PBE predicts that Mg2N3Nb (C2/c) has an enthalpy of formation of -0.97 eV/atom.
r2SCAN+rVV10 gives Cs5CuN2 (Cmcm) a mass density of 3.51 g/cm³, a cohesive energy per atom of 2.02 eV/atom and a DOS(E_F) of 0.552 per eV per atom.
r²SCAN gives BaF6Mg2 (P4/mmm) an enthalpy of formation of -3.92 eV/atom.
Measurements on MnFe2O4 (Fd-3m) find a volume of 10.96 Å³/atom (diffraction). r2SCAN+U predicts that Mn ferrite (P-1) has a V/N of 10.9 Å3/atom.
r²SCAN predicts that Ni3Sc2Si (P63/mmc) has a bulk modulus of 156 GPa.
r²SCAN predicts that Al3Rh4Ti (I4/mmm) has a calculated band-gap energy of 0.00 eV.
Measurements on Li2CO3 (C2/c) find an optical gap of 7.5 eV (roughly, between 7.1 and 7.6 eV by the onset's assumed shape, at 295 K, by reflection electron energy loss spectroscopy). r2SCAN+rVV10 predicts that dilithium carbonate (Cm) has a calculated direct band gap of 6.01 eV.
r²SCAN gives BrLi3S (R3c) an enthalpy of formation of -1.53 eV/atom.
r2SCAN+U gives Cs2HNiO5P (Cc) (remark: the magnetic order is undecided) a net spin moment of 0.20 μ_B/atom.
PBE gives CoCsI3 (P63/mmc) a max. atomic moment of 2.37 Bohr magnetons, a magnetisation μ_0M of 0.00 T and a ferromagnetic stabilization energy relative to the lowest competing magnetic order of -8 meV per magnetic atom.
r²SCAN gives MgNd2O6Sn (P21/c) a mass density of 6.92 g/cm³ and a formation energy ΔE_cp relative to the most competing phases of -5 meV/atom.
r²SCAN gives AuRbTe (P63/mmc) an enthalpy of formation of -0.77 eV/atom.
r²SCAN gives PrPd3Te4 (Pm-3n) a V/N of 26.9 Å3/atom.
r²SCAN gives C2Mg3N4O (P-3m1) a V/N of 10.4 Å3/atom.
r2SCAN, on the structure from r2SCAN, of the electrons alone, at long wavelengths gives AuC3MgN3 (P21/m) a n_r2SCAN of 1.858 and a r²SCAN-calculated refractive index anisotropy Δn of 0.113.
PBE predicts that As2Ru2Sr (I4/mmm) has a mass density of 7.27 g/cm³, a formation energy ΔE_cp relative to the most competing phases of -109 meV/atom, a cohesive energy per atom of 4.87 eV/atom and a DOS(E_F) of 0.35 per eV per atom.